Simulation summary

Calculations on LaAlSi2 (#164) with HISS yield a V/N of 21.5 Å3/atom. In experiments on it, the volume is 21.80 Å³/atom (diffraction). With DFT (r2SCAN), we obtain for NbCo8 (#139) a V/N of 11.5 Å3/atom. Calculations on C26H16O2 (P21/c) (+2% biaxial strain in the (010) plane) with r2SCAN+D3(BJ) yield a V/N of 9.8 Å3/atom. Experiment gives unstrained C26H16O2 (P21/c) a volume of 10.26 Å³/atom (296 K, diffraction). Calculations on Ta3Co2Cu (#123) with DFT (LDA) yield a V/N of 13.6 Å3/atom. Calculations on Ba3SrMg4 (#123) (-1.5% uniaxial strain parallel to [001]) with DFT-PBEsol yield a V/N of 38.1 Å3/atom. Calculations on Ba4CuAgSb2O8 (#139) with DFT-PBEsol yield a V/N of 18.2 Å3/atom. With DFT-PBEsol, we obtain for LiAg2 (#227) a V/N of 18.7 Å3/atom. With DFT (r2SCAN), we obtain for ZnTiF6 (#225) a V/N of 14.6 Å3/atom. With MACE-MPA-0 (machine-learned potential), we obtain for AuZnAs (#129) a V/N of 20.1 Å3/atom. With PET-OMat-S (machine-learned potential), we obtain for Y3Rh2Au (#123) a V/N of 21.2 Å3/atom. Calculations on Ni13Co2 (#12) with DFT-PBEsol yield a V/N of 10.4 Å3/atom. With DFT (r2SCAN), we obtain for Ti2CrN (#194) a V/N of 12.8 Å3/atom. Calculations on Ruddlesden-Popper Ba2ZrO4 (+3% uniaxial strain parallel to [001]) with DFT-PBEsol yield a V/N of 16.8 Å3/atom. Measurements on unstrained Ba2ZrO4 (I4/mmm) find a volume of 17.16 Å³/atom (diffraction). With DFT (LDA), we obtain for Sr2ZnO3 (#164) a V/N of 13.7 Å3/atom. Calculations on CoPd2 (#139) with PET-OMat-S (machine-learned potential) yield a V/N of 14.0 Å3/atom. With rev-vdW-DF2, we obtain for Ga4N2PAs (#25) a V/N of 20.3 Å3/atom. With DFT (r2SCAN), we obtain for Ca2TiO4 (#91) (+0.5% uniaxial strain parallel to [001]) a V/N of 13.6 Å3/atom. With r2SCAN+D3(BJ), we obtain for zincblende CdSe a V/N of 28.5 Å3/atom. As measured, CdSe (P63mc) has a volume of 28.05 Å³/atom (diffraction). Calculations on YCo2Si2 (I4/mmm) with OFR2 yield a V/N of 14.3 Å3/atom. With DFT (r2SCAN), we obtain for TcCuF6 (R-3) (-0.75% biaxial strain in the (0001) plane) a V/N of 12.0 Å3/atom. With DFT (r2SCAN), we obtain for Pb5MgSe3S3 (P4/mmm) a V/N of 27.0 Å3/atom. Calculations on Ca2SSe (I-42d) with DFT-PBEsol yield a V/N of 32.3 Å3/atom. With DFT-PBEsol, we obtain for wurtzite BeTe a V/N of 22.1 Å3/atom. With MACE-MPA-0 (machine-learned potential), we obtain for V5S8 (#12) (+0.5% (100) biaxial strain) a V/N of 16.5 Å3/atom.